hexagonal close-packed elemental ruthenium, under uniaxial strain of -0.75% in the [11-20] direction by HSE06 → calculated bandgap 0.0 eV [experiment: unstrained Ru (P63/mmc): band gap 0 eV (a metal, no gap)]
CsHgInCl6 in P312 by HSE06 → average volume per atom 35 A^3/atom
Cs2LiRhF6 in No. 225 by HSE06 → average volume per atom 16 A^3/atom
TaZrTi2O8 in No. 89 by PBEsol → average volume per atom 10 A^3/atom